Computed values

| formula | space group | system | theory | remark | result | experiment |
|---|---|---|---|---|---|---|
| cubic ScSn3Si4 | Pm-3m | ε_biax = -0.75% in the (001) plane | PBEsol | - | V/N 21.6 A^3/atom | - |
| hexagonal ordered In0.5Ga0.5S | P6_3mc | - | PBE+D3(BJ) | - | CBM effective mass 0.17 mₑ | - |
| monoclinic NaBiO2 | C2/c | under uniaxial strain of -0.75% in the [001] direction | PBE+D4 | - | reciprocal of the direction-averaged inverse hole effective mass 0.460 mₑ; strain energy 0.331 meV/atom; longitudinal stress in uniaxial tension (+) or compression (−) -0.897 GPa | - |
| hexagonal WPdGe | P-62m | - | PET-OMAD-S (machine-learned potential) | - | frequency of the lowest Γ-point optical mode (negative values denote imaginary frequencies) 101.8 cm⁻¹ | - |
| tetragonal Sr2HfTiO6 | P4/mmm | under uniaxial strain of +0.5% in the [100] direction | PET-OMat-S (machine-learned potential) | - | strain energy 0.266 meV/atom; longitudinal stress in uniaxial tension (+) or compression (−) 1.254 GPa | - |
| TiFe3B4 | Pm | - | PBE | - | V/N 8.7 A^3/atom | - |
| Na2MoO4 | Fd-3m | -0.5% uniaxial strain along [001] | r2SCAN | without LO-TO splitting | top zone-centre optical mode 911 cm⁻¹ | unstrained Na2MoO4 (cubic spinel, Fd-3m): highest zone-centre phonon = 888 cm⁻¹ (powder, 300 K, Raman spectroscopy) |
| monoclinic Hf2ZrTiN4 | P2/m | - | optB88-vdW | doubtful: it includes the strain energy of another functional's geometry | formation enthalpy -2.12 eV per atom | - |
| monoclinic RbK5I6 | C2/m | - | PBE0 | - | calculated direct gap Eg,dir 5.671 eV | - |
| rhombohedral LuYHg6 | R-3m | - | rVV10 | doubtful: it includes the strain energy of another functional's geometry | formation enthalpy -0.21 eV per atom | - |
| ordered W0.5Mo0.5S2 | - | 2D sheet, -0.5% in-plane biaxial strain | MACE-MPA-0+D3(BJ) (machine-learned potential) | without LO-TO splitting | top zone-centre optical mode 455 cm⁻¹ | - |
| CdMnTi2O6 | R3 | +0.75% biaxial strain in the (0001) plane | MACE-MPA-0 (machine-learned potential) | - | V/N 11.9 A^3/atom | - |
| tetragonal Na4IrO4 | I4/m | under 10 GPa | PBEsol | - | V/N 11.5 A^3/atom | - |
| orthorhombic ordered Mg0.5Zn0.5F2 | Cmmm | ε_biax = -2.25% in the (001) plane | HSE06@PBE | - | calculated band gap 7.63 eV | - |
| Al2NP | P-6m2 | - | rVV10 | - | polycrystalline shear modulus in the Voigt-Reuss-Hill approximation 17.45 GPa; isotropic Young's modulus in the Voigt–Reuss–Hill (VRH) scheme 47.83 GPa; elastic constant C11 195.7 GPa; elastic constant C12 169.7 GPa; elastic constant C13 22.13 GPa; elastic constant C33 28.93 GPa | - |
| orthorhombic HfTi2N3 | Immm | under uniaxial strain of +1.2% in the [100] direction | PBE | - | longest Ti–X distance (X = first-shell neighbor) 2.221 Å; mean strain normal to the load axis -0.279 % | - |
| monoclinic SnSi2O6 | C2 | - | PBE | - | V/N 14.9 A^3/atom | - |
| cubic PdInAl | F-43m | - | PBE | - | incompressibility 92 GPa | - |
| monoclinic MoSn2S6 | C2/m | ε_biax = -3.6% in the (001) plane | rSCAN | - | D(E) averaged from about 0.2 eV below to about 0.2 eV above EF 0.278 states/eV per atom; DOS spin polarization near EF 37.64 %; maximum local spin moment 1.130 Bohr magnetons | - |
| tetragonal FeCoPtNi5 | P4/mmm | under uniaxial strain of +2.4% in the [110] direction | EAM (force field) | - | strain energy 2.836 meV/atom; longitudinal stress in uniaxial tension (+) or compression (−) 3.099 GPa | - |
| MnFeSn4 | I422 | - | PBEsol | - | net magnetic moment μ 0.66 μ_B/atom | - |
| tetragonal Nb4TiN5 | I4/mmm | +1% (100) biaxial strain, out-of-plane dimension fixed | SevenNet-l3i5 (machine-learned potential) | - | strain energy 3.567 meV/atom; mean biaxial stress (tension positive) 5.167 GPa | - |
| orthorhombic CrCoCl4 | Cmmm | under 2 GPa | PBEsol | - | a-axis length 7.708 Å; unit cell dimension b 7.873 Å; c-axis length 3.547 Å; theoretical density 3.899 g/cc; average nearest-neighbor distance ⟨dNN⟩ 2.335 Å; average distance from the Cl site to its 3 nearest neighbors 2.353 Å | - |
| tetragonal Mo3Ru4NiB2 | P4/mbm | - | PBE | - | calculated band gap on the k-point mesh, which may exceed the true gap (0 if below 0.1 eV) 0.00 eV | - |
| ilmenite-type zinc metasilicate | - | under uniaxial strain of -1.5% in the [1-100] direction | PBE | - | strain energy 1.934 meV/atom; longitudinal stress in uniaxial tension (+) or compression (−) -4.380 GPa | - |
| trigonal NbWS3Se | P3m1 | under uniaxial strain of -2% in the [11-20] direction | PBE+D3(BJ) | - | mean strain normal to the load axis 0.333 % | - |
| Ru5Ir | R32 | -3% uniaxial strain along [11-20] | r2SCAN | - | D(E) averaged from about 0.2 eV below to about 0.2 eV above EF 0.804 states/eV per atom; strain energy 21.66 meV/atom; longitudinal stress in uniaxial tension (+) or compression (−) -17.12 GPa | - |
| R8 Si | R-3 | - | SCC-DFTB (tight binding) | - | V/N 18.2 A^3/atom | Si (Fd-3m): volume = 20.02 Å³/atom (298 K, diffraction) |
| tetragonal HfTaSi2 | P4/mmm | - | MACE-MPA-0 (machine-learned potential) | - | formation enthalpy -0.34 eV per atom | - |
| HfPt3Se8 | - | 2D sheet, +1.6% in-plane biaxial strain | PET-OMat-S (machine-learned potential) | - | strain energy 4.364 meV/atom; average in-plane stress (tensile positive) 1.079 N/m | - |
| SrFeCdBi | I4/mmm | - | MACE-MPA-0 (machine-learned potential) | - | formation enthalpy -0.04 eV per atom | - |
| RbLiSO | P3m1 | - | GW (G0W0@PBE) | - | calculated band gap 2.76 eV | - |